First-principles data

Within DFT-r2SCAN, Fe incorporated on the Ga sublattice (Fe_Ga) (site 2 of 3) in InGa5PAs5 [P2] (1 in 10) is found to have a cell length a of 5.694 Å, a lattice parameter b of 5.692 Å, a cell parameter along the c axis of 9.031 Å, an average distance from the impurity site to the 4 nearest atoms of 2.427 Å and an atomic volume change ΔΩ/Ω0 of -0.167 %.

In substituting for Ag in AgNCO [P21/m] (1 in 8) was studied in rVV10, where its cell length a equals 3.289 Å, its lattice parameter b equals 6.733 Å, its cell parameter along the c axis equals 5.630 Å, its average distance from the impurity site to the 2 nearest atoms equals 2.696 Å and its atomic volume change ΔΩ/Ω0 equals 3.277 %.

Within DFT-PBEsol, Si incorporated on the Ga sublattice (Si_Ga) (10-fold site) in La3Ga3Al8 [Immm] (1 in 9) is found to have a cell length a of 4.439 Å, a lattice parameter b of 10.10 Å, a cell parameter along the c axis of 12.77 Å, an average distance from the impurity site to the 10 nearest atoms of 2.940 Å and an atomic volume change ΔΩ/Ω0 of -0.324 %.

Rb2H2SeO2Cl4 [Cmc21] was studied in DFT-PBEsol, where its cell length a equals 10.44 Å, its lattice parameter b equals 9.757 Å and its cell parameter along the c axis equals 9.222 Å. Measurements on it find a = 10.342, b = 10.124, c = 9.158 Å (296 K, diffraction, on the paper's own axes).

Zn incorporated on the Au sublattice (Zn_Au) (next to 9 Au and 3 Cu) in Au5Cu [P-62m] (1 in 30) was studied in DFT-r2SCAN, where its cell length a equals 4.953 Å, its cell parameter along the c axis equals 4.693 Å, its average distance from the impurity site to the 12 nearest atoms equals 2.824 Å and its atomic volume change ΔΩ/Ω0 equals -0.663 %.

LiTlPb2O6 [R3] was studied in DFT-r2SCAN, where its cell length a equals 5.587 Å and its cell parameter along the c axis equals 14.64 Å.

Within DFT-PBEsol, a (001)-oriented film of ScPdIn2 (about 11 Å thick (on the ordered crystal's own axes)) is found to have a cell length a of 4.340 Å, a lattice parameter b of 10.20 Å, a mean NN distance of 2.780 Å and a height difference Δz between the highest and lowest atoms of 9.935 Å.

Within DFT-r2SCAN, Sc incorporated on the Pt sublattice (Sc_Pt) (site 3 of 3) in tetragonal Pt3Al [P4/mbm] (1 in 24) is found to have a cell length a of 5.468 Å, a cell parameter along the c axis of 7.975 Å and an atomic volume change ΔΩ/Ω0 of 1.048 %.

Al incorporated on the S sublattice (Al_S) in Y2CuS2Te2O14 [P-1] (1 in 6) was studied in DFT-r2SCAN, where its cell length a equals 5.083 Å, its lattice parameter b equals 7.827 Å, its cell parameter along the c axis equals 8.179 Å, its average distance from the impurity site to the 4 nearest atoms equals 1.757 Å and its atomic volume change ΔΩ/Ω0 equals -2.500 %.

Bi substituting for P (site 1 of 2) in Al5P2As2Sb [R3m] (1 in 8) was studied in DFT-r2SCAN, where its cell length a equals 4.057 Å, its cell parameter along the c axis equals 49.74 Å, its average distance from the impurity site to the 4 nearest atoms equals 2.653 Å and its atomic volume change ΔΩ/Ω0 equals 2.218 %.

Within DFT-r2SCAN, Al incorporated on the Ga sublattice (Al_Ga) (site 3 of 4) in ordered In0.2Ga0.8N [Cm] (1 in 12) is found to have a cell length a of 10.76 Å, a lattice parameter b of 3.234 Å, a cell parameter along the c axis of 7.954 Å, an average distance from the impurity site to the 4 nearest atoms of 1.902 Å and an atomic volume change ΔΩ/Ω0 of -0.595 %.

Sc substituting for Ti in Heusler TiPd2Al [Fm-3m] (1 in 8) was studied in DFT-r2SCAN, where its cell length a equals 6.228 Å, its average distance from the impurity site to the 8 nearest atoms equals 2.776 Å and its atomic volume change ΔΩ/Ω0 equals 0.825 %.

Au3Cu2 [P-3m1] was studied in DFT-PBEsol, where its cell length a equals 4.212 Å, its cell parameter along the c axis equals 5.210 Å, its density equals 14.90 g/cm³, its mean NN distance equals 2.570 Å and its mean Au–neighbor distance (6 nearest neighbors) equals 2.632 Å.

W3FeB3 [Cmcm] was studied in DFT-r2SCAN, where its cell length a equals 3.160 Å, its lattice parameter b equals 8.450 Å and its cell parameter along the c axis equals 10.74 Å.

Within DFT-PBEsol, PdZn5 [Amm2] is found to have a cell length a of 4.256 Å, a lattice parameter b of 2.771 Å, a cell parameter along the c axis of 14.12 Å, a density of 8.643 g/cm³, a mean NN distance of 2.640 Å and a shortest interatomic distance of 2.630 Å.

Vanadium incorporated on the Mo sublattice (next to 8 W) in TaW3Mo4 [Pmmm] (1 in 16) was studied in DFT-r2SCAN, where its cell length a equals 3.164 Å, its lattice parameter b equals 4.481 Å, its cell parameter along the c axis equals 8.967 Å, its average distance from the impurity site to the 8 nearest atoms equals 2.725 Å and its atomic volume change ΔΩ/Ω0 equals -0.485 %.